HSE12 gives Ge7C (space group Amm2) a volume of 19.8 Å³ per atom.
rVV10 gives TeO2 (space group P42/mbc) a formation energy of -1.07 eV per atom. In the lab, TeO2 (P41212) shows a formation enthalpy of -322.7 kJ/mol, or -1.115 eV per atom.